DFT results

PBEsol predicts that ScAg2CoF7 [Imma, no. 74] (remark: not the ground state) has a largest spin moment on one atom of 2.584 μB.
r2SCAN predicts that pyrochlore Gd2Sn2O7 has a largest spin moment on one atom of 6.751 μB. Measurements on it find an ordered moment of 6 μB (pyrochlore, for Gd, 0.1 K, powder neutron diffraction).
mBEEF gives wurtz-kesterite Ag2FeSiS4 a largest spin moment on one atom of 3.409 μB.
HISS gives the (111) surface plane of Tl2ReCl6 [Fm-3m, no. 225] (22.5 Å thin film) (remark: not the ground state) a largest spin moment on one atom of 2.176 μB.